Crystal  Space group  Case  Functional  Remark  Result  measured
KAsP2O7  P21/c  -  HSE06  -  calculated minimum direct band gap 6.21 eV; calculated band gap with SOC 6.20 eV  -
copper indium sulfide  Pmc2₁  -  HSE06  -  calculated minimum direct band gap 1.19 eV  CuInS2 (chalcopyrite, I-42d): band gap 1.53 eV (single crystal, 300 K, spectroscopic ellipsometry)
RbKNaAlH2F4  P42/mmc  -  HSE06  -  calculated minimum direct band gap 7.28 eV; calculated band gap with SOC 7.20 eV  -
Cs₂Pd₃PtSe₆  R-3m  -  r²SCAN  -  calculated minimum direct band gap 1.46 eV  -
Dy₉S₈F₁₁  P6₃/mmc  -  HSE06  4f levels left out  calculated minimum direct band gap 3.31 eV  -
Sn₄WO₁₁  P-1  -  HSE06  -  calculated minimum direct band gap 3.65 eV; calculated band gap with SOC 3.65 eV  -
HgGa2Se2  R-3m  -  r2SCAN+rVV10  -  calculated minimum direct band gap 1.49 eV  -
Na₂AlNbO₅  Ima2  -  HSE06  -  calculated minimum direct band gap 4.06 eV  -
InTaO₃  P4mm  no spin  r2SCANh  -  calculated minimum direct band gap 2.52 eV; mass density 7.28 g/cm3  -
silver antimonate  Fd-3m  -  HSE06  -  calculated minimum direct band gap 2.12 eV  optical gap 2.3 eV (at room temperature, by spectroscopic ellipsometry, on a polished pressed pellet)
MgB₂S₄  Imma  -  HSE06  -  calculated minimum direct band gap 2.85 eV  -
K2ReN3  Cmcm  -  HSE06  -  calculated minimum direct band gap 1.51 eV  -